Computed values

Within r2SCAN meta-GGA, Ti2Cr2C3 (C2/m) is found to have a V/N of 10.4 Å3/atom.

MoVSe4 (P-6m2) was studied in LDA (VWN), where its magnetization M equals 0.12 μ_B/atom.

Within r2SCAN meta-GGA, cubic AlCuNiTi (No. 216) (biaxially strained by +1% in the (001) plane, cell otherwise fixed) is found to have a mean density of states in a window of roughly ±0.2 eV centred on EF of 0.492 states/eV per atom, an avg. Fermi velocity vF of 3.264 10⁵ m/s, an energy relative to the unstrained structure of 2.825 meV/atom and an average in-plane normal stress (+ tensile, − compressive) of 3.391 GPa.

orthorhombic Al4PdRu3 (No. 47) was studied in PET-MAD-S 1.6 (machine-learned potential), where its V/N equals 13.4 Å3/atom.

Within DFT (PBEsol), YTaC2 (R-3m) is found to have a (ρλ)_avg over directions of 26.92 10⁻¹⁶ Ω m², a basal-plane ρλ of 30.02 10⁻¹⁶ Ω m², a ρλ product along [001] of 22.31 10⁻¹⁶ Ω m², a polycrystalline Poisson's ratio ν (Hill average) of 0.210, a vL (polycrystal) of 6.811 km/s and an aggregate shear-wave velocity VS of 4.127 km/s.

rhombohedral yttrium sesquitelluride (No. 167) was studied in DFT (PBEsol), where its formation energy from the elements equals -1.37 eV/atom.

rhombohedral Zn4Cd3S6Se (No. 160) was studied in r2SCAN meta-GGA, where its unit-cell parameter a equals 3.973 Å, its length of lattice vector c equals 68.89 Å, its density equals 4.602 g/cm^3 and its mean nearest-neighbour (NN) spacing equals 2.391 Å.

Within DFT (PBEsol), Pb2AlTaO6 (Fm-3m) (remark: without LO-TO splitting) is found to have a highest-frequency Γ mode without LO–TO splitting of 829 cm^-1.

Within r2SCAN meta-GGA, orthorhombic scandium(III) telluride (No. 71) is found to have an elastic-constant Debye temperature TD of 238.3 K.

tetragonal Zn5S2Te3 (No. 119) was studied in DFT (PBEsol), where its hole effective mass mh* harmonically averaged over directions equals 0.233 m_e, its GH equals 26.82 GPa, its Young's modulus E in the Hill approximation equals 69.94 GPa, its elastic stiffness c11 equals 104.3 GPa and its elastic stiffness c12 equals 29.32 GPa.

Within r2SCAN meta-GGA, tetragonal CoTa4Si (No. 97) (under uniaxial strain of -1.6% in the [110] direction) is found to have a V/N of 15.6 Å3/atom.

Within HSE06 hybrid DFT, monoclinic InAl2RhMg2 (No. 12) is found to have a formation energy from the elements of -0.40 eV/atom.

In the lab, unstrained AgTi (P4/mmm) shows a volume of 17.17 Å³/atom (diffraction). Within HSE06 hybrid DFT, gamma-CuTi-type AgTi (under uniaxial strain of +0.8% in the [110] direction) is found to have a V/N of 17.3 Å3/atom.

Within r2SCAN+rVV10, monoclinic Al4CaSrO8 (No. 6) is found to have a V/N of 10.7 Å3/atom.

Within DFT (PBEsol), TiMo5Al2C4 (P3m1) is found to have a compression modulus of 222 GPa.

Within r2SCAN meta-GGA, Cd4MgS5 (I-4m2) is found to have a hole effective mass mh* harmonically averaged over directions of 0.467 m_e.

cubic AlLu (No. 221) was studied in HSE06 hybrid DFT, where its mean density of states in a window of roughly ±0.2 eV centred on EF equals 0.332 states/eV per atom and its avg. Fermi velocity vF equals 8.518 10⁵ m/s.

Within HSE06 hybrid DFT, tetragonal Al5PtIr4 (No. 123) is found to have a mean density of states in a window of roughly ±0.2 eV centred on EF of 0.117 states/eV per atom.

Zr6CN5 (R32) was studied in DFT (PBEsol), where its frequency of the lowest Γ-point optical mode (negative values denote imaginary frequencies) equals 85.05 cm^-1, its basal-plane ρe-ph at room temperature equals 84.34 μΩ·cm, its ρc (phonon-limited, 300 K) equals 54.84 μΩ·cm, its e-ph coupling constant equals 0.952 and its electron MFP at room temperature equals 1.711 nm.

KB3S5 (P1) (-2.4% uniaxial strain along [010]) was studied in HSE06 hybrid DFT, where its V/N equals 21.1 Å3/atom.

orthorhombic Al4Cu2Rh (No. 65) was studied in r2SCAN+SOC, where its formation energy from the elements equals -0.53 eV/atom.

Within DFT (PBEsol), tetragonal ZnAgCd2Ba (No. 107) is found to have a frequency of the lowest Γ-point optical mode (negative values denote imaginary frequencies) of 65.71 cm^-1.

Within PBEsol+DMFT, orthorhombic Mn2CaNAs (No. 63) (remark: not the ground state) is found to have a theoretical VBM–CBM gap of 0.00 eV.

Within PET-OMat-S (machine-learned potential), tetragonal Zn2PtTi3 (No. 99) is found to have a frequency of the lowest Γ-point optical mode (negative values denote imaginary frequencies) of 95.20 cm^-1.

RuMo5Al2 (P-4m2) was studied in DFT (PBEsol), where its mean density of states in a window of roughly ±0.2 eV centred on EF equals 0.587 states/eV per atom, its GH equals 125.0 GPa, its Young's modulus E in the Hill approximation equals 320.0 GPa, its elastic stiffness c11 equals 453.4 GPa, its elastic stiffness c12 equals 141.0 GPa and its elastic stiffness c13 equals 130.6 GPa.

AlB2N2P (P3m1) was studied in HISS, where its mean density of states in a window of roughly ±0.4 eV centred on EF equals 0.047 states/eV per atom.

tetragonal LuCaS2 (No. 123) was studied in HSEsol, where its mean density of states in a window of roughly ±0.2 eV centred on EF equals 0.212 states/eV per atom and its avg. Fermi velocity vF equals 10.56 10⁵ m/s.

Within rev-vdW-DF2, trigonal SnPtTe3S (No. 156) (under uniaxial strain of +0.5% in the [11-20] direction) is found to have a V/N of 26.8 Å3/atom.

Within HSE06 hybrid DFT, Ta2CSb (P63/mmc) is found to have a compression modulus of 202 GPa.

α-titanium (No. 194) (under uniaxial strain of -1% in the [11-20] direction) was studied in AM05, where its frequency of the lowest Γ-point optical mode (negative values denote imaginary frequencies) equals 125.7 cm^-1.

monoclinic SrH2GeO2BrCl (No. 8) was studied in DFT (PBEsol) (remark: doubtful), where its hole effective mass mh* harmonically averaged over directions equals 2.249 m_e.

hexagonal AlPdTi (No. 194) (-1% biaxial strain parallel to (0001)) was studied in r2SCAN meta-GGA, where its mean density of states in a window of roughly ±0.2 eV centred on EF equals 0.724 states/eV per atom, its energy relative to the unstrained structure equals 2.299 meV/atom and its average in-plane normal stress (+ tensile, − compressive) equals -2.547 GPa.